Calculated properties

compound  space group  system  method  remark  result  expt.
NiAs-type TiS  -  -  rSCAN  -  density of states within about 0.2 eV of the Fermi level 0.629 states/eV per atom; mean Fermi velocity 2.696 10⁵ m/s  -
cubic IrCoCuAl  F-43m  -  DFT (r2SCAN)  -  density of states within about 0.2 eV of the Fermi level 0.561 states/eV per atom; mean Fermi velocity 4.666 10⁵ m/s; spin polarisation near the Fermi level -51.46 %; largest spin moment on one atom 1.568 μB  -
Mn2InGa2  Cmmm  -  HISS  not the ground state; doubtful: it relaxed to a cell whose proportions differ from the given one's by over 8%  density of states within about 0.2 eV of the Fermi level 0.318 states/eV per atom; spin polarisation near the Fermi level -14.06 %; largest spin moment on one atom 4.482 μB  -
trigonal TiSnTaSe6  P3m1  -  DFT (LDA)  -  density of states within about 0.2 eV of the Fermi level 0.357 states/eV per atom  -
trigonal NbTi2C2N  P3m1  in the HfTi2C2N lattice  HSE12+SOC  -  density of states within about 0.2 eV of the Fermi level 0.229 states/eV per atom  -
hexagonal MoPt5  P-62m  -  AM05  -  density of states within about 0.2 eV of the Fermi level 1.204 states/eV per atom  -
cubic Pb3As4  P-43m  -  DFT (r2SCAN)  -  density of states within about 0.2 eV of the Fermi level 0.108 states/eV per atom  -
SnTe  Cmcm  -  rev-vdW-DF2  doubtful: it relaxed to a cell whose proportions differ from the given one's by over 8%  density of states within about 0.2 eV of the Fermi level 0.254 states/eV per atom; mean Fermi velocity 5.458 10⁵ m/s  -
orthorhombic Cu5Ga  Cmmm  -  PBEsol+D3(BJ)  -  density of states within about 0.2 eV of the Fermi level 0.319 states/eV per atom  -
tetragonal HfCoGe2  P4/nmm  +4.5% biaxial strain parallel to (110), zero out-of-plane strain  vdW-DF2  -  density of states within about 0.2 eV of the Fermi level 0.585 states/eV per atom  -
Ge3C  R3m  -2.25% uniaxial strain along [11-20], other dimensions held  GFN1-xTB (tight binding)  -  density of states within about 0.2 eV of the Fermi level 0.127 states/eV per atom; energy relative to the unstrained cell 3.769 meV/atom; uniaxial stress, positive in tension -2.979 GPa  -
orthorhombic ordered Zr0.5Hf0.5N  Pmmn  -  r²SCAN+D3(BJ)  -  density of states within about 0.2 eV of the Fermi level 0.298 states/eV per atom  -
YIrP  P-62m  -  vdW-DF-cx  -  density of states within about 0.2 eV of the Fermi level 0.478 states/eV per atom  -
tetragonal Sn2CuIn  P4/mmm  in the Ag2CuIn lattice  LDA (VWN)  -  density of states within about 0.2 eV of the Fermi level 0.365 states/eV per atom  -
tetragonal Pt2AgGa  P4/mmm  -  DFT (r2SCAN)  -  density of states within about 0.2 eV of the Fermi level 0.218 states/eV per atom; mean Fermi velocity 11.02 10⁵ m/s; Drude plasma energy (mean over directions) 6.929 eV; Drude plasma energy (in the basal plane) 6.543 eV; Drude plasma energy (along c) 7.644 eV; resistivity times mean free path, ρλ (mean over directions) 12.20 10⁻¹⁶ Ω m²  -
YFe2GeSi  I4mm  -0.75% biaxial strain in the (001) plane  hybrid DFT (HSE06)  doubtful: the run may have ended in a false, metastable or unconverged electronic or spin state  density of states within about 0.2 eV of the Fermi level 0.216 states/eV per atom; spin polarisation near the Fermi level 20.94 %; largest spin moment on one atom 1.539 μB  -
cubic YLaAgCu  F-43m  -  HSEsol  -  density of states within about 0.2 eV of the Fermi level 0.538 states/eV per atom  -
tetragonal Ba2LaAu  P4/mmm  -  hybrid DFT (HSE06)  -  density of states within about 0.2 eV of the Fermi level 1.241 states/eV per atom; mean Fermi velocity 3.240 10⁵ m/s; shear modulus (Hill average) 9.57 GPa; Young's modulus (Hill average) 24.88 GPa; elastic constant C11 35.87 GPa; elastic constant C12 14.28 GPa  -
tetragonal TiCu2  P4/nmm  -  vdW-DF-C09  -  density of states within about 0.2 eV of the Fermi level 0.496 states/eV per atom  -
hexagonal ScPt2Zn3  P6/mmm  -0.5% (0001) biaxial strain  DFT (r2SCAN)  -  density of states within about 0.2 eV of the Fermi level 0.526 states/eV per atom; energy relative to the unstrained cell 0.588 meV/atom; mean in-plane stress, positive in tension -1.252 GPa  -
monoclinic NbV2Ga3  C2/m  -  HISS  -  density of states within about 0.2 eV of the Fermi level 0.399 states/eV per atom  -
Zr3MoSi2  Fmm2  -  r²SCAN+SOC  -  density of states within about 0.2 eV of the Fermi level 0.601 states/eV per atom  -
rhombohedral Zr2V2W3  R-3m  -  DFT-PBEsol  -  density of states within about 0.2 eV of the Fermi level 1.205 states/eV per atom; shear modulus (Hill average) 50.77 GPa; Young's modulus (Hill average) 140.6 GPa; elastic constant C11 267.4 GPa; elastic constant C12 160.8 GPa; elastic constant C13 167.6 GPa  -
Cu2Sb-type MnAlGe  P4/nmm  -  HSE12  -  density of states within about 0.2 eV of the Fermi level 0.217 states/eV per atom; spin polarisation near the Fermi level 7.33 %; largest spin moment on one atom 4.022 μB  ordered moment = 1.4 μB (powder, for Mn, neutron diffraction)